First-principles data

Formula & Space group & Theory & Remark & ω$_{max}$(Γ) [cm⁻¹] & experiment \\
\hline
Rb$_{2}$PtC$_{2}$ & P$\bar{3}$m1, #164 & WC & without LO-TO splitting & 1796 & highest zone-centre phonon = 1833 cm⁻¹ (powder, Raman) \\